{"compound": "Fe6ZnGe", "space_group": "P4/mmm", "system": "-1.6% biaxial strain in the (001) plane", "method": "PBEsol+DMFT", "long-time d-shell moment in the paramagnet (maximum over sites) [μ_B]": 1.804, "instantaneous d-shell moment (maximum over sites) [μ_B]": 2.326}
{"compound": "orthorhombic AsAlNP", "space_group": "P222_1, no. 17", "method": "DFT-r2SCAN", "formation energy from the elements [eV atom⁻¹]": -0.1}
{"compound": "rhombohedral Cd4ZnSe2Te3", "space_group": "R3m, no. 160", "method": "Stillinger-Weber (force field)", "minimum optical phonon frequency ω_min at the Γ point (imaginary modes negative) [cm-1]": 33.61}
{"compound": "tetragonal YVIr2Al", "space_group": "I-4m2, no. 119", "method": "DFT-HSE06", "remark": "without LO-TO splitting", "highest phonon wavenumber at q = 0 (without LO–TO splitting) [cm-1]": 355}
{"compound": "tetragonal AgCuHgSiS4", "space_group": "I-4, no. 82", "method": "DFT-r2SCAN", "formation energy from the elements [eV atom⁻¹]": -0.5}
{"compound": "monoclinic Au6Bi3Te2Se", "space_group": "Cm, no. 8", "method": "DFT-PBEsol", "Debye temperature from elastic constants [K]": 151.0}
{"compound": "AlInN2", "space_group": "P-4m2", "system": "+1% uniaxial strain along [100]", "method": "r2SCAN+D3(BJ)", "energy relative to the unstrained structure [meV atom⁻¹]": 0.933, "uniaxial normal stress (compression negative) [GPa]": 2.312}
{"compound": "monoclinic HfTi3Ru2Pt2Sb4", "space_group": "C2, no. 5", "method": "DFT-r2SCAN", "CBM effective mass [m₀]": 0.73}
{"compound": "Sc4GaC2Sb", "space_group": "P-6m2", "method": "MACE-MPA-0 (machine-learned potential)", "Hill-averaged shear modulus G_H [GPa]": 53.63, "E_VRH [GPa]": 132.7, "C11 [GPa]": 173.4, "C12 [GPa]": 62.45, "C13 [GPa]": 38.23, "C33 [GPa]": 142.5}
{"compound": "cubic RhAl3", "space_group": "Pm-3n, no. 223", "method": "TPSS", "cell volume per atom [Å3/atom]": 15}
{"compound": "cubic PtPdNi4", "space_group": "F-43m, no. 216", "system": "in the MnPdNi4 lattice", "method": "mBEEF", "net spin moment [μ_B/atom]": 0.5}
{"compound": "orthorhombic Ba2In2O5", "space_group": "Ima2, no. 46", "system": "uniaxial strain ∥ [100]: +2.4%", "experiment": "Ba2In2O5 (Ima2): optical gap = 2.94 eV (at an unstated temperature, by diffuse reflectance spectroscopy, on a polycrystal)", "method": "DFT-HSE06", "calculated band gap [eV]": 2.1}
{"compound": "Zr2TiAu", "space_group": "P42/mmc", "method": "PET-MAD-S 1.6 (machine-learned potential)", "remark": "without LO-TO splitting", "highest phonon wavenumber at q = 0 (without LO–TO splitting) [cm-1]": 267}
{"compound": "tetragonal MgMoAu2", "space_group": "P4/mmm, no. 123", "method": "DFT-PBEsol", "minimum optical phonon frequency ω_min at the Γ point (imaginary modes negative) [cm-1]": 76.79}
{"compound": "cubic Ba2TiMnO6", "space_group": "Fm-3m, no. 225", "method": "PET-OMat-S (machine-learned potential)", "remark": "not the ground state", "minimum optical phonon frequency ω_min at the Γ point (imaginary modes negative) [cm-1]": -122.1}
{"compound": "orthorhombic AgAl7", "space_group": "Fmmm, no. 69", "method": "DFT-PBEsol", "density of states N(E) averaged over approximately E_F ± 0.2 eV [states/eV per atom]": 0.354}
{"compound": "Pd4AuSn", "space_group": "C2/m", "system": "+1.5% uniaxial strain along [001]", "method": "HSEsol", "calculated band gap [eV]": 0.0}
{"compound": "orthorhombic RbKS", "space_group": "Pnma, no. 62", "method": "DFT-HSE06", "calculated band gap [eV]": 3.2}
{"compound": "monoclinic Sc2InGa3N6", "space_group": "Pm, no. 6", "method": "DFT-HSE06", "lattice parameter along the a axis [Å]": 5.362, "lattice parameter b [Å]": 3.108, "length of lattice vector c [Å]": 7.582, "density ρ [g/cc]": 6.543, "mean nearest-neighbour (NN) spacing [Å]": 2.136, "∠(a, c) of the conventional cell [deg]": 90.07}
{"compound": "B2 TiRu", "space_group": "Pm-3m", "system": "+6.75% shear strain between [001] and [110]", "method": "DFT-r2SCAN", "mean nearest-neighbour (NN) spacing [Å]": 2.571, "shortest Ti–X distance (X in the first shell) [Å]": 2.571, "longest Ti–neighbour distance in the first coordination sphere [Å]": 2.740}
{"compound": "Ba2SrMn2O8", "space_group": "R-3m", "method": "MACE-MPA-0 (machine-learned potential)", "minimum optical phonon frequency ω_min at the Γ point (imaginary modes negative) [cm-1]": -85.44}
{"compound": "rhombohedral CIN", "space_group": "R3m, no. 160", "system": "at 1 GPa", "method": "rVV10", "minimum optical phonon frequency ω_min at the Γ point (imaginary modes negative) [cm-1]": 155.3}
{"compound": "Sr2MgSb2", "space_group": "Cmc21", "system": "-1.6% uniaxial strain along [001]", "method": "r2SCAN+SOC", "cell volume per atom [Å3/atom]": 34}
{"compound": "trigonal CaScLi2Ga2", "space_group": "P-3m1, no. 164", "system": "+4.5% (0001) biaxial strain", "method": "BEEF-vdW", "remark": "doubtful: the pseudopotential, basis or grid may have caused an error", "minimum optical phonon frequency ω_min at the Γ point (imaginary modes negative) [cm-1]": 50.77}
{"compound": "monoclinic GeSSe", "space_group": "Cc, no. 9", "method": "optB88-vdW", "CBM effective mass [m₀]": 0.64}
{"compound": "trigonal Y3As2Bi", "space_group": "P-3m1, no. 164", "system": "+0.8% (0001) biaxial strain", "method": "DFT-PBEsol", "cell volume per atom [Å3/atom]": 26}
{"compound": "CBrN", "space_group": "Pmmn", "system": "at 4 GPa", "method": "HSE06+D3", "minimum optical phonon frequency ω_min at the Γ point (imaginary modes negative) [cm-1]": 74.44}
{"compound": "In3AlAsSb3", "space_group": "P3m1", "method": "PET-OMAD-S (machine-learned potential)", "remark": "without LO-TO splitting", "highest phonon wavenumber at q = 0 (without LO–TO splitting) [cm-1]": 301}
{"compound": "orthorhombic Sr3Zn2O5", "space_group": "Immm, no. 71", "method": "DFT-PBEsol", "remark": "doubtful: the gap is so narrow that the bands may be inverted", "CBM effective mass [m₀]": 0.34}
{"compound": "Li2AcInSe3S", "space_group": "Cm", "method": "DFT-HSE06", "CBM effective mass [m₀]": 0.51}
{"compound": "monoclinic Mg3Zr2TiN6", "space_group": "C2/m, no. 12", "method": "optB88-vdW", "harmonic average of the effective mass of holes over crystal directions [m₀]": 0.473, "excess enthalpy over a mechanical mixture of R-3m MgTiN2 and R-3m MgZrN2 [meV atom⁻¹]": 20.43}
{"compound": "monoclinic CaMg3H4P4", "space_group": "P2, no. 3", "method": "DFT-r2SCAN", "remark": "doubtful: it relaxed to a cell whose proportions differ from the given one's by over 8%", "cell volume per atom [Å3/atom]": 18}